Simulation summary

DFT (PBEsol) predicts that DySc₄ in I4/mmm, #139 has a density of states within about 0.2 eV of the Fermi level of 2.700 states/eV per atom, a spin polarisation near the Fermi level of -36.96 % and a largest spin moment on one atom of 4.757 μB. DFT (PBEsol) predicts that HgMg₃Se₃Te in P3m1, #156 (biaxial ε∥ = -2.4%, (112̄0) plane) has a theoretical band gap of 0.5 eV. optB88-vdW gives TiVC in I-42d a theoretical band gap of 0.0 eV. HSE06 hybrid DFT gives Pb₂CdS₃ in P3̄m1, #164 a theoretical band gap of 1.3 eV. HSE06+D3 predicts that CO2 in P42/mnm (at 6 GPa) has a lowest optical phonon at the zone centre (negative if imaginary) of 148.8 cm⁻¹. r2SCAN meta-GGA predicts that In3SeS in P2/m has an energy of formation of -0.5 eV/atom. r2SCAN meta-GGA gives Nb₂MoCo in P4/mmm, #123 (+1.2% uniaxial strain parallel to [001]) a density of states within about 0.2 eV of the Fermi level of 0.603 states/eV per atom, a mean Fermi velocity of 3.904 10⁵ m/s, a spin polarisation near the Fermi level of 50.22 %, a largest spin moment on one atom of 1.609 μB, an energy relative to the unstrained cell of 1.898 meV/atom and a uniaxial stress, positive in tension of 3.036 GPa. EAM (force field) gives TiAu₄ in I4/m, #87 (-1.5% uniaxial strain parallel to [100]) a lowest optical phonon at the zone centre (negative if imaginary) of 71.89 cm⁻¹. r2SCAN meta-GGA predicts that ZrNb₂ in Fmmm, #69 has a volume of 20 Å³/atom. r2SCAN meta-GGA predicts that rhombohedral LaCuO₃ (biaxial ε∥ = -1%, (101̄0) plane) has a lattice constant c of 13.04 Å, a density of 7.333 g/cm³, a mean distance to the nearest neighbour of 2.043 Å, a shortest distance from Cu to its first shell of neighbours of 1.930 Å, a longest distance from Cu to its first shell of neighbours of 1.950 Å and a strain normal to the (10-10) plane of 1.053 %. Experimentally, unstrained LaCuO3 (R-3c) has a = 5.499, c = 13.217 Å (diffraction). rSCAN predicts that Ca₃ZnO₄ in I4/mmm, #139 (remark: doubtful: it includes the strain energy of another functional's geometry) has an energy of formation of -2.8 eV/atom. PET-OMat-S (machine-learned potential) gives Cu3Au-type PtNi₃ (biaxial ε∥ = +2%, (110) plane) (remark: without LO-TO splitting) a top optical phonon of 251 cm-1. HSE06 hybrid DFT gives HfZr2Cu in P4/mmm a bulk modulus of 106 GPa. r2SCAN meta-GGA predicts that InB₃Sb₂As₂ in Amm2, #38 (biaxial ε∥ = -4.5%, (001) plane) (remark: without LO-TO splitting) has a top optical phonon of 641 cm-1. HSE06 hybrid DFT gives In₄GaN₂Sb₃ in R3m, #160 a volume of 25 Å³/atom. BLYP predicts that Ca₂Rh₃As in R3̄m, #166 has a density of states within about 0.2 eV of the Fermi level of 0.561 states/eV per atom.